Compound, Symmetry, Case, Theory, Remark, Result, observed
HgZnS2, -, "(110) film, about 8 Å thick (on the ordered crystal's own axes), with Te for the outermost S", N12-SX, -, electron affinity (EA) 3.3 eV, -
monoclinic K2PbSeTe, P21/m, -, DFT-PBEsol, -, conduction-band effective mass 0.36 m_0, -
In2Al5P2As5, Cm, "neutral As vacancy (site 4 of 5), 42-atom cell", DD-RSH-CAM, -, maximum local spin moment 0.049 μ_B, -
tetragonal BaLaAu4, I-4m2, "copper replacing gold (Cu(Au)) (site 1 of 2), sublattice concentration 1/20", DFT-HSE06, -, density of electronic states g(E) within roughly 0.4 eV on either side of the Fermi level 0.439 states/eV per atom, -
Zn2HfO4, C2/m, "Sb substituting for Zn, 1 in 10", HISS, -, calculated largest energy gap near the Fermi level 2.056 eV; calculated highest occupied to lowest unoccupied eigenvalue gap 2.041 eV; total magnetic moment per cell 1 μ_B; maximum local spin moment 0.155 μ_B, -
orthorhombic Y2Rh2Zn, Immm, "(100) facet, 10.2 Å thin film", r²SCAN+D3(BJ), -, electron work function 3.4 eV, -
monoclinic Al5Ga3P4As4, Cm, -, PET-OMAD-S (machine-learned potential), -, volume 22 Å^3/atom, -
orthorhombic ScAl4N5, Imm2, -, DFT-HSE06, -, calculated bandgap energy 4.0 eV, "Al0.8Sc0.2N (alloy, P63mc): band gap 5.0 eV (film, absorption edge from spectroscopic ellipsometry)"
tetragonal RbIF, I4/mmm, "(101) facet, 8.1 Å thin film", r²SCAN+SOC, -, ionization potential 4.4 eV, -
rhombohedral BaAu2Sn, R-3m, -, DFT-r2SCAN, -, E_form -0.6 eV atom⁻¹, -
hexagonal Ti4InC2P, P-6m2, "(11-20) facet, 7.8 Å thin film", DFT-r2SCAN, -, surface energy per unit area 2.3 J m-2, -
Ta2GaC MAX phase, P63/mmc, "Li substituting for Ta, 1 in 16", DFT-PBEsol, -, density of electronic states g(E) within roughly 0.4 eV on either side of the Fermi level 0.320 states/eV per atom, -
rhombohedral Mg2Sc3MnS8, R-3m, "neutral copper interstitial (Cu(i)), 28 atoms/cell", DFT-r2SCAN, -, density of electronic states g(E) within roughly 0.4 eV on either side of the Fermi level 0.094 states/eV per atom; spin polarization ratio near the Fermi energy 99.68 %; total magnetic moment per cell 9 μ_B; maximum local spin moment 4.151 μ_B, -
Ti3SnH, Pm-3m, "neutral H vacancy, 35-atom cell", r²SCAN+SOC, -, density of electronic states g(E) within roughly 0.4 eV on either side of the Fermi level 0.983 states/eV per atom, -
hexagonal TaNbV2N4, P-6m2, "fluorine replacing nitrogen (F(N)) (next to 3 Ta and 3 V), sublattice concentration 1/16", OFR2, doubtful, density of electronic states g(E) within roughly 0.4 eV on either side of the Fermi level 0.384 states/eV per atom; spin polarization ratio near the Fermi energy 22.47 %; total magnetic moment per cell 1.918 μ_B; maximum local spin moment 1.118 μ_B, -
rhombohedral Nb2CrFe3, R-3m, "neutral missing chromium atom (V(Cr)), 24 atoms/cell", DFT-r2SCAN, doubtful: two programs disagree under PBEsol, total magnetic moment per cell 19.01 μ_B, -
trigonal ScIn2N3, P-3m1, -, DFT-HSE06, -, conduction-band effective mass 0.18 m_0, -
MgVO2, C2/m, "Y substituting for Mg, 1 in 8", r²SCAN+rVV10, -, total magnetic moment per cell 0.917 μ_B; maximum local spin moment 2.295 μ_B, -
trigonal TaMoFe4, P-3m1, "(10-10) facet, 12.1 Å thin film", EAM (force field), -, surface energy per unit area 2.4 J m-2, -
orthorhombic BiF2Cl, Cmcm, "(001) facet, 3.6 Å thin film", HSEsol, -, calculated bandgap energy 4.3 eV, -
hexagonal Zr2V3Pt, P63/mmc, -, MACE-MPA-0 (machine-learned potential), -, elastic stiffness coefficient c44 45.20 GPa; νH 0.353; longitudinal acoustic velocity (polycrystalline average) 4.765 km/s; shear sound speed (polycrystalline) 2.270 km/s; Debye characteristic temperature from elastic data 295.6 K, -
tetragonal Ru2CoNi2Al5, P4/mmm, "iridium replacing ruthenium (Ir(Ru)), sublattice concentration 1/8", r²SCAN+rVV10, doubtful: it includes the strain energy of another functional's geometry, substitutional energy -0.8 eV, -
tetragonal ScNi2Al2, P4/nmm, -, DFT-PBEsol, -, density of electronic states g(E) within roughly 0.2 eV on either side of the Fermi level 0.640 states/eV per atom; elastic stiffness coefficient c11 109.3 GPa; elastic stiffness coefficient c12 140.4 GPa; elastic stiffness coefficient c13 109.8 GPa; elastic stiffness coefficient c33 164.1 GPa; elastic stiffness coefficient c44 45.35 GPa, -
trigonal HgAlSCl, P3m1, -, HISS+SOC, -, calculated bandgap energy 2.1 eV, -
tetragonal LuSi2NbO8, I-4, -, WC, -, calculated largest energy gap near the Fermi level 2.730 eV; calculated highest occupied to lowest unoccupied eigenvalue gap 2.730 eV, -
rhombohedral Zr3N, R-3c, "neutral missing zirconium atom (V(Zr)), 32 atoms/cell", r²SCAN+rVV10, -, density of electronic states g(E) within roughly 0.4 eV on either side of the Fermi level 0.773 states/eV per atom, -
tetragonal Ta2TiC2Si, I4mm, -, DFT-r2SCAN, -, lattice parameter along the a axis 3.025 angstrom; unit-cell parameter c 17.88 angstrom, -
hexagonal La3Pt2AuIn3, P-62m, -, DFT-r2SCAN, -, volume 24 Å^3/atom, -
hexagonal V2IrC, P63/mmc, -, DFT-HSE06, -, density of electronic states g(E) within roughly 0.4 eV on either side of the Fermi level 0.420 states/eV per atom, -
triclinic InGa5Al2N4P4, P1, -, MACE-MPA-0 (machine-learned potential), -, E_form -0.3 eV atom⁻¹, -
RhAsP, P21, -, DFT-r2SCAN, -, shortest interatomic contact 2.311 angstrom, -
HfZr2CrN4, I-4m2, "neutral Hf vacancy, 32-atom cell, from the pure elements", DFT-r2SCAN, -, E_form 3.2 eV, -